{"compound": "Mg4HfSiO8", "space_group": "C2/m", "system": "at 4 GPa", "method": "r²SCAN", "volume per atom [Å³ per atom]": 10}
{"compound": "trigonal Se", "method": "MACE-MPA-0 (machine-learned potential)", "volume per atom [Å³ per atom]": 32, "observed": "volume = 27.26 Å³/atom (diffraction)"}
{"compound": "monoclinic ordered Mg0.6Zn0.4O", "space_group": "C2/m", "method": "MACE-MPA-0 (machine-learned potential)", "volume per atom [Å³ per atom]": 10}
{"compound": "6H-SiC", "space_group": "P63mc", "system": "started as P63mc", "method": "non-SCC DFTB (tight binding)", "volume per atom [Å³ per atom]": 11, "observed": "volume = 10.36 Å³/atom (6-layer polytype, diffraction)"}
{"compound": "Sc5InN6", "space_group": "P2/m", "system": "-1% uniaxial strain along [010]", "method": "MACE-MPA-0 (machine-learned potential)", "volume per atom [Å³ per atom]": 12}
{"compound": "cubic GeS", "space_group": "Fm-3m", "method": "r2SCAN+SOC", "volume per atom [Å³ per atom]": 20, "observed": "GeS (Pnma): volume = 20.48 Å³/atom (diffraction)"}
{"compound": "monoclinic ordered Al0.5Ga1.5O3", "space_group": "Cm", "method": "MACE-MPA-0 (machine-learned potential)", "volume per atom [Å³ per atom]": 11}
{"compound": "tau-AlMn", "space_group": "P4/mmm", "method": "GGA-PBE", "volume per atom [Å³ per atom]": 13}
{"compound": "trigonal ordered MoS1.5Se0.5", "space_group": "P3m1", "system": "-1.5% uniaxial strain parallel to [1-100]", "method": "rev-vdW-DF2", "volume per atom [Å³ per atom]": 19}
{"compound": "FeNiO2", "space_group": "C2/m", "system": "+2% biaxial strain in the (100) plane", "method": "MACE-MPA-0 (machine-learned potential)", "volume per atom [Å³ per atom]": 10}
{"compound": "Ga2SeTe2", "space_group": "R-3m", "method": "DFT-LDA", "volume per atom [Å³ per atom]": 23}
{"compound": "Sr2HfRuO6", "space_group": "I4/m", "system": "+1% biaxial strain in the (100) plane", "method": "RPBE", "volume per atom [Å³ per atom]": 14}
{"compound": "Ge7C", "space_group": "P-43m", "method": "PET-MAD-S 1.6 (machine-learned potential)", "volume per atom [Å³ per atom]": 20}
{"compound": "AlB2-type NbB2", "space_group": "P6/mmm", "system": "+1% uniaxial strain parallel to [1-100]", "method": "PET-OMat-S (machine-learned potential)", "volume per atom [Å³ per atom]": 9}
{"compound": "NaLiSc2Se4", "space_group": "P4/mmm", "method": "GGA-PBE", "volume per atom [Å³ per atom]": 21}
{"compound": "cubic SrTiO3", "space_group": "Pm-3m", "method": "GGA-PBEsol", "volume per atom [Å³ per atom]": 12, "observed": "volume = 11.85 Å³/atom (diffraction)"}
{"compound": "tetragonal ordered Cd0.5Hg0.5Br2", "space_group": "P-4m2", "method": "PBE+D3", "volume per atom [Å³ per atom]": 34}
{"compound": "LaZnPO", "space_group": "P4/nmm", "system": "+0.5% biaxial strain in the (100) plane", "method": "PET-OMAD-S (machine-learned potential)", "volume per atom [Å³ per atom]": 18}
{"compound": "tetragonal ordered CuIn0.5Ga0.5S2", "space_group": "I-4", "method": "PET-OMAD-S (machine-learned potential)", "volume per atom [Å³ per atom]": 19}
{"compound": "tetragonal ordered Hf0.75Zr0.25O2", "space_group": "P-42m", "method": "r²SCAN", "volume per atom [Å³ per atom]": 11}
{"compound": "orthorhombic ordered Sn0.25Ge0.25Si0.5O2", "space_group": "Immm", "system": "+1% uniaxial strain parallel to [100]", "method": "GGA-PBEsol", "volume per atom [Å³ per atom]": 9}
{"compound": "cubic BaZrO3", "space_group": "Pm-3m", "method": "r²SCAN", "volume per atom [Å³ per atom]": 15, "observed": "volume = 14.73 Å³/atom (diffraction)"}
{"compound": "bcc Fe", "space_group": "Im-3m", "system": "(001) in-plane biaxial strain of +3%", "method": "GGA-PBEsol", "volume per atom [Å³ per atom]": 11, "observed": "unstrained Fe (Im-3m): volume = 11.76 Å³/atom (298 K, diffraction)"}
{"compound": "Sn2Si5C2Ge5", "space_group": "R3m", "system": "-1% uniaxial strain along [0001]", "method": "PET-MAD-S 1.6 (machine-learned potential)", "volume per atom [Å³ per atom]": 20}